Calculated properties

With r2SCAN meta-GGA, we obtain for Pt₅Cu₃ (No. 166) an average volume per atom of 14.1 Å^3/atom.

With r2SCAN meta-GGA, we obtain for BaSrGe₄ (No. 71) an average volume per atom of 27.1 Å^3/atom.

In the lab, InBr3 (C2/m) shows a volume of 30.33 Å³/atom (diffraction). With r²SCAN+rVV10, we obtain for InBr₃ (No. 12) an average volume per atom of 30.9 Å^3/atom.

When Na3Fe2(PO4)3 (C2/c) is measured, the volume is 11.75 Å³/atom (diffraction). Calculations on monoclinic Na₃Fe₂(PO₄)₃ (No. 15) with r²SCAN+U yield an average volume per atom of 11.9 Å^3/atom.

Calculations on HfZr₂In (No. 123) with r2SCAN meta-GGA yield an average volume per atom of 22.7 Å^3/atom.

With r²SCAN+rVV10, we obtain for Sr₃ScAs₃ (No. 64) an average volume per atom of 30.3 Å^3/atom.

Calculations on Sr₂Pt₆GeP (No. 59) with r2SCAN meta-GGA yield an average volume per atom of 19.7 Å^3/atom.

Experimentally, Rb2Zn5Sb4 (Cmcm) has a volume of 26.49 Å³/atom (200 K, diffraction). Calculations on Rb₂Zn₅Sb₄ (No. 63) with r²SCAN+rVV10 yield an average volume per atom of 26.2 Å^3/atom.

With r2SCAN meta-GGA, we obtain for Ca₂AgOsO₆ (No. 146) an average volume per atom of 13.4 Å^3/atom.

Calculations on Ta₃V₈W (No. 156) with r2SCAN meta-GGA yield an average volume per atom of 14.7 Å^3/atom.

Calculations on LaBiCu₂O₂Se₂ (No. 99) with r2SCAN meta-GGA yield an average volume per atom of 17.8 Å^3/atom.

Calculations on Cu7Zn4Ge (P-1) with r2SCAN meta-GGA yield an average volume per atom of 12.4 Å^3/atom.